Task: estimate the GAM result for monoclinic GaAgOS in P2₁/c, No. 14.
Answer: calculated minimum direct band gap 0.924 eV

Measurements on KrF2 (I4/mmm) at ambient pressure find a = 4.179, c = 6.489 Å (single crystal, 148 K, single-crystal X-ray diffraction). Measurements on KrF2 (solid) at ambient pressure find a density of 3.22 g/cm³.
Task: estimate the HSE06+D3 result for alpha-KrF₂ (pressure: 0.5 GPa).
Answer: cell parameter a 4.182 Å, c-axis lattice parameter 6.536 Å, crystallographic density Dx 3.538 g/cm^3, avg. NN distance rNN 1.877 Å, minimum first-shell coordination distance d_min of Kr 1.877 Å and first-shell Kr bond distance (max.) 1.877 Å

Q: What does mBEEF give for MoTlOCl4 in C2?
A: The calculated band gap is 0.80 eV.

When unstrained MoTe2 (2H, P63/mmc) is measured, the band gap is 1.0 eV (indirect, bulk).
Q: What does TASK give for 2H-MoTe₂ (+2.25% shear, axes [11̄00] and [0001])?
A: The calculated band gap is 1.09 eV.

Q: What does MS1 give for trigonal Au₇PdNi in P3̄1m, No. 162?
A: The DOS within ~0.4 eV of EF is 0.566 states/eV per atom.

In experiments on SnSe2 (P-3m1), the volume is 25.64 Å³/atom (diffraction).
Task: estimate the vdW-DF2 result for SnSe2 in R-3m.
Answer: volume per atom 30.5 Å³/atom

Q: What does r2SCAN give for rhombohedral GaTi₆N in R3̄, No. 148?
A: The DOS within ~0.2 eV of EF is 0.832 states/eV per atom.

Q: What does MVS give for orthorhombic FeCr₃ in Cmcm, No. 63 (under biaxial strain of -2.4% in the (001) plane) (remark: doubtful)?
A: The spin polarization near EF is 41.86 % and the max. atomic spin moment ms is 2.346 Bohr magnetons.

Task: estimate the MS-B86bl result for trigonal Cu₅AgRu₂ in P3m1, No. 156 (uniaxial [0001] strain of +3%, laterally clamped).
Answer: DOS within ~0.2 eV of EF 0.763 states/eV per atom, strain energy per atom 6.795 meV atom⁻¹ and uniaxial stress (+ tensile, − compressive) 7.563 GPa

Q: What does HSE06 give for GaVO4 in Cmcm?
A: The cell parameter a is 5.568 Å, the lattice constant b is 8.239 Å, the c-axis lattice parameter is 6.058 Å, the crystallographic density Dx is 4.414 g/cm^3, the avg. NN distance rNN is 1.741 Å and the minimum first-shell coordination distance d_min of O is 1.640 Å.

Task: estimate the HSE06+D3 result for monoclinic C₅FeO₅ in C2/c, No. 15 (remark: doubtful).
Answer: harmonic mean of the directional hole effective masses 6.817 m_e

Task: estimate the GW (G0W0@PBE) result for delafossite YCuO2 in R-3m.
Answer: calculated minimum direct band gap 3.852 eV

Task: estimate the r2SCAN result for trigonal Mn₂PbCl₆ in P3̄1m, No. 162 (uniaxial strain ε = -1% along [0001]).
Answer: net spin moment 1.11 μ_B/atom

Q: What does HSE06 give for rhombohedral Zn₅CdMgO₇ in R3m, No. 160 (pressure: 10 GPa)?
A: The calculated minimum direct band gap is 2.009 eV.

Experiment gives unstrained SnPd3 (Pm-3m) a volume of 15.71 Å³/atom (diffraction).
Q: What does r2SCAN give for L12 SnPd₃ (under biaxial strain of +3% in the (111) plane)?
A: The volume per atom is 16.6 Å³/atom.

Task: estimate the PBEsol result for monoclinic Ti₆C₃S₂ in C2/m, No. 12.
Answer: calculated band gap 0.00 eV

Q: What does PET-MAD-S 1.6 (machine-learned potential) give for tetragonal SnAuCo in I4/mmm, No. 139 (pressure: 3 GPa)?
A: The volume per atom is 16.7 Å³/atom.

Q: What does r2SCAN give for hexagonal In₃Ni₃Pd₂ in P6̄2m, No. 189?
A: The crystallographic density Dx is 9.429 g/cm^3, the avg. NN distance rNN is 2.541 Å, the cell parameter a is 6.371 Å, the c-axis lattice parameter is 3.675 Å and the ⟨dNN⟩ (Ni site, 12-fold coordination) is 2.884 Å.

Q: What does r2SCAN give for Cs2RbFeF6 in I4/m (spins ferromagnetic)?
A: The net spin moment is 0.50 μ_B/atom.

Task: estimate the PBEsol result for monoclinic CdBa₅ in C2/m, No. 12.
Answer: θD from elastic constants 120.6 K

Task: estimate the PET-OMat-S (machine-learned potential) result for TaMoCN in P3m1.
Answer: isotropic shear modulus μ (Hill approximation) 203.1 GPa, polycrystalline Young's modulus (Hill) 505.5 GPa, second-order elastic constant C11 558.4 GPa, second-order elastic constant C12 175.4 GPa, second-order elastic constant C13 205.7 GPa and second-order elastic constant C33 701.4 GPa

Task: estimate the PBEsol result for tetragonal Fe₂MnMgN in P4/mmm, No. 123.
Answer: crystallographic density Dx 6.361 g/cm^3, avg. NN distance rNN 2.036 Å, cell parameter a 3.782 Å, c-axis lattice parameter 3.740 Å and ⟨dNN⟩ (Fe site, 2-fold coordination) 1.891 Å

Q: What does r2SCAN+rVV10 give for monoclinic C₈H₃₂B₆CrO₂ in P2₁/c, No. 14 (pressure: 4.5 GPa) (remark: not the ground state; without LO-TO splitting)?
A: The top zone-centre optical mode is 3182 cm^-1.

Q: What does r2SCAN+rVV10 give for trigonal PtSn₂ZrS₈ in P3m1, No. 156 (uniaxial strain ε = +1% along [11̄00])?
A: The cell parameter a is 3.658 Å, the c-axis lattice parameter is 22.86 Å, the crystallographic density Dx is 4.922 g/cm^3, the avg. NN distance rNN is 2.523 Å, the minimum first-shell coordination distance d_min of S is 2.409 Å and the first-shell S bond distance (max.) is 2.578 Å.